Calculated properties

Task: estimate the MACE-MPA-0 (machine-learned potential) result for ZnKRbO<sub>2</sub> in I4mm.
Answer: Hill-averaged shear modulus G<sub>H</sub> 10.61 GPa, VRH Young's modulus 28.06 GPa, elastic modulus C<sub>11</sub> 34.63 GPa, elastic modulus C<sub>12</sub> 14.34 GPa, elastic modulus C<sub>13</sub> 19.80 GPa and elastic modulus C<sub>33</sub> 77.92 GPa

Q: What does BEEF-vdW give for Zn<sub>2</sub>Au<sub>2</sub>Ba<sub>3</sub>As<sub>4</sub> in P-3m1 (ε = +3% along [1-100], all other strain components zero)?
A: The minimum optical phonon frequency ω<sub>min</sub> at the Γ point (imaginary modes negative) is 31.68 cm^-1.

Q: What does PBEsol give for Ru<sub>2</sub>WTa<sub>2</sub> in I4mm?
A: The average volume per atom is 15.6 Å³/atom.

In experiments on BaSe3 (P-421m), the volume is 28.15 Å³/atom (diffraction).
Q: What does PBEsol give for BaSe3 in C2/m?
A: The average volume per atom is 28.2 Å³/atom.

Q: What does r²SCAN give for Zn<sub>4</sub>Cd<sub>3</sub>Se<sub>7</sub> in R3m ((0001)-plane biaxial strain: -1%)?
A: The strain energy per atom is 1.639 meV per atom and the mean in-plane stress σ<sub>∥</sub> (positive = tensile) is -1.054 GPa.

Task: estimate the PET-OMAD-S (machine-learned potential) result for NbLaBa<sub>2</sub>O<sub>6</sub> in I4/m (+0.8% axial strain in the [100] direction).
Answer: minimum optical phonon frequency ω<sub>min</sub> at the Γ point (imaginary modes negative) -76.26 cm^-1

Q: What does PET-OMat-S (machine-learned potential) give for Zn<sub>3</sub>Au<sub>2</sub>Sr<sub>2</sub>Si<sub>3</sub> in C2?
A: The maximum phonon frequency at Γ (simulation cell) is 249.2 cm^-1.

Task: estimate the HSE06 result for Zn<sub>2</sub>Mg<sub>2</sub>STe<sub>3</sub> in Pmm2 (+1% axial strain in the [100] direction).
Answer: computed E<sub>g</sub>^dir 2.156 eV

Task: estimate the LDA result for AlZr<sub>2</sub>N<sub>3</sub> in Immm (remark: doubtful: it includes the strain energy of another functional's geometry).
Answer: formation energy per atom -2.05 eV atom⁻¹

Task: estimate the r2SCAN+D3(BJ) result for Nb<sub>2</sub>Zr<sub>2</sub>CN in P2/m.
Answer: minimum optical phonon frequency ω<sub>min</sub> at the Γ point (imaginary modes negative) 141.4 cm^-1

Task: estimate the r2SCAN+D4 result for InZnAsSe in R3m (remark: doubtful: it includes the strain energy of another functional's geometry).
Answer: formation energy per atom -0.56 eV atom⁻¹

Task: estimate the r²SCAN result for Hf<sub>2</sub>Y<sub>2</sub>O<sub>7</sub> in C2/m.
Answer: formation energy per atom -3.84 eV atom⁻¹